{"compound": "trigonal Re1 Se4 Sn1", "space_group": "P3m1, #156", "system": "under an applied pressure of 4 GPa", "method": "rev-vdW-DF2", "DOS within ~0.2 eV of EF [states/eV per atom]": 0.504, "electron spin polarization in an energy window around EF [%]": 57.38, "maximum site-projected spin moment [μ_B]": 0.840}
{"compound": "FePO4-II", "system": "(001) biaxial strain, ε = +2%", "method": "PBE", "mean atomic volume [Å3/atom]": 11.6, "measured": "unstrained FePO4 (P3121): volume = 13.62 Å³/atom (173 K, diffraction)"}
{"compound": "S1 Se1 Zr1", "system": "isolated sheet, +1.5% in-plane biaxial strain", "method": "GFN1-xTB (tight binding)", "effective mass of electrons [m₀]": 1.18}
{"compound": "tetragonal ordered Sc0.5In0.5N", "space_group": "P4/mmm, #123", "method": "r2SCAN", "wavenumber of the lowest-lying optical phonon at the Brillouin zone centre (negative if imaginary) [cm⁻¹]": 159.3, "orientationally averaged electronic relative permittivity εr,∞": 8.868}
{"compound": "trigonal C1 Ge1 Sn1 Ti1", "space_group": "P3m1, #156", "system": "at the lattice parameters of GeSiCSn", "method": "PBE", "DOS within ~0.2 eV of EF [states/eV per atom]": 0.265, "Fermi velocity averaged over the Fermi surface [10⁵ m/s]": 1.929}
{"compound": "hexagonal diamond Si", "space_group": "P63/mmc, #194", "method": "PET-OMAD-S (machine-learned potential)", "remark": "without LO-TO splitting", "ω_max(Γ) [cm⁻¹]": 500, "measured": "highest zone-centre phonon = 516 cm⁻¹ (4-layer polytype, powder, Raman at room temperature)"}
{"compound": "TiS2", "space_group": "Pca21", "method": "PBE", "effective mass of electrons [m₀]": 1.10, "measured": "TiS2 (C6, P-3m1): electron mass = 1.5 m_e (single crystal, 9e+20 carriers per cm³, 298 K, n-type, Ti-rich)"}
{"compound": "In2Ga3P5", "space_group": "R3m", "method": "PET-OMAD-S (machine-learned potential)", "elastic modulus C44 [GPa]": 31.83}
{"compound": "GaB2N2Sb", "space_group": "Cm", "system": "at 2 GPa", "method": "rVV10", "DOS within ~0.2 eV of EF [states/eV per atom]": 0.306}
{"compound": "tetragonal F4 Fe1 Rb1", "space_group": "P4/mmm, #123", "method": "LDA", "maximum site-projected spin moment [μ_B]": 3.956}
{"compound": "Si4N4SO", "space_group": "Cm", "method": "PBE", "average first-shell bond length around the Si site [Å]": 1.732}
{"compound": "TaSiCSn", "space_group": "Pmm2", "system": "on the lattice of GeSiCSn", "method": "r2SCAN", "DOS within ~0.2 eV of EF [states/eV per atom]": 0.587, "Fermi velocity averaged over the Fermi surface [10⁵ m/s]": 3.268}
{"compound": "orthorhombic Hf2 La1 O7 Y1", "space_group": "Imma, #74", "system": "(100) biaxial strain, ε = -1%", "method": "SevenNet-l3i5 (machine-learned potential)", "E_strain [meV per atom]": 2.792, "average in-plane stress (σxx + σyy)/2 (tensile > 0) [GPa]": -3.243}
{"compound": "monoclinic As4 Ba3 Sn2", "space_group": "P21/c, #14", "system": "+3.6% uniaxial strain parallel to [001]", "method": "PBEsol", "remark": "doubtful: the k-points may have missed a band edge, or a crossing of bands", "calculated band gap [eV]": 0.67}
{"compound": "orthorhombic Br1 Cl1 N2 Ti2", "space_group": "Pmm2, #25", "method": "HSE06", "calculated band gap [eV]": 1.58}
{"compound": "Ag2ZnC4N4S4", "space_group": "C2/c", "method": "HSE06@PBE", "calculated band gap [eV]": 4.29}
{"compound": "monoclinic Hf1 Si4 Ti2 Zr1", "space_group": "Pm, #6", "system": "(001) biaxial strain, ε = +0.5%", "method": "PBE", "longest center-to-vertex distance in the Hf coordination polyhedron [Å]": 2.841, "εzz (z normal to the (001) plane) [%]": -0.422}
{"compound": "rhombohedral ordered Si0.5Ge0.5", "space_group": "R-3m, #166", "system": "(0001) biaxial strain, ε = -2%", "method": "HSE06", "calculated band gap [eV]": 0.83, "measured": "Si0.5Ge0.5 (alloy, amorphous): optical gap = 1.45 eV (film, hydrogenated a-Si,Ge:H, about 50 at.% Ge, glow discharge, Tauc plot)"}
{"compound": "w-BN", "system": "(0001) biaxial strain, ε = +3%", "method": "PBE", "εzz (z normal to the (0001) plane) [%]": -0.313}
{"compound": "orthorhombic Co1 Ni1 Si2", "space_group": "Pmn21, #31", "system": "(001) biaxial strain, ε = -1%", "method": "PET-MAD-S 1.6 (machine-learned potential)", "mean atomic volume [Å3/atom]": 11.5}
{"compound": "trigonal Cu2 In1 O4 Sc1", "space_group": "P-3m1, #164", "method": "GW (G0W0 from PBE)", "calculated band gap [eV]": 1.81}
{"compound": "trigonal Ge1 S1 Se1", "space_group": "P3m1, #156", "method": "PBE+D3(BJ)", "bulk modulus [GPa]": 39}
{"compound": "Se4 Sn1 V1", "system": "isolated sheet, at the lattice parameters of TaSnSe4", "method": "LDA", "calculated band gap [eV]": 0.00}
{"compound": "Ce4Se3O4", "space_group": "Amm2", "system": "on the lattice of La4Se3O4", "method": "PBEsol", "maximum site-projected spin moment [μ_B]": 0.908}